DFT results

formula  space group  system  observed  functional  remark  net magnetic moment μ [μ_B/atom]
CrRh2Sn  I4/mmm  -  -  rev-vdW-DF2  -  0.00
TiWS2Te2  No. 187  -  -  r2SCAN+rVV10  -  0.03
SrFe2F6  No. 162  -  -  PBEsol  -  0.89
CoCu5  No. 10  -  -  PBEsol  -  0.20
L12 MnNi3  -  biaxially strained by -0.8% in the (001) plane  unstrained Ni0.75Mn0.25 (Pm-3m): saturation moment per atom = 1.02 μB (atomically ordered)  HSE06  -  1.46
CoPt2Sn  No. 123  at the lattice parameters of RhPt2Sn  -  MVS  -  0.48
VSeBr  No. 11  at a pressure of 4 GPa  -  MN15-L  -  0.67
Gd3GaO6  No. 8  -  -  PBEsol  -  2.10
MnRhBi  F-43m  -  -  HSE06  -  1.41
Mn4SSeTe2  No. 160  at the lattice parameters of Zn4SSeTe2  -  HSE06  -  2.50
Ti6WO12  No. 148  -  -  PBEsol+SOC  -  0.15
Y2Ti3MnAl4C2  Fmmm  -  -  r2SCAN  not the ground state  0.21
Ir2MnAl  No. 123  -  -  r2SCAN  -  1.08
Ti2CrMn2Fe  No. 12  at the lattice parameters of Zr2CrMn2Fe  -  vdW-DF-cx  doubtful  0.53
Rh3NiGa2  No. 164  -  -  LDA (VWN)  -  0.00
Pd2CoAu  P4/mmm  -  -  HSE06  -  0.68
Rb2NiO2  I4/mmm  -  -  HSE06  -  0.40
hexagonal MnPtGa  P63/mmc  -  saturation moment per atom = 0.8767 μB (Ni2In type, powder, 4 K, VSM magnetometry)  LDA  -  1.17
AlNiP  P-6m2  on the lattice of MgNiP  -  PBEsol  -  0.00
LiFeF6  R-3  +1.8% shear strain between [0001] and [11-20]  -  MS-PBEl  -  0.38
Ca2IrNiO6  I4/m  -  -  HSE06  doubtful: the run may have ended in a false, metastable or unconverged electronic or spin state  0.30
NbRhCo4  No. 216  -  -  r2SCAN  -  1.21
CrTiSi3C5  P3m1  -0.5% biaxial strain in the (0001) plane  -  r2SCANh  -  0.20
Co4Al3Ge  No. 123  biaxially strained by -2% in the (001) plane  -  PBEsol  -  0.14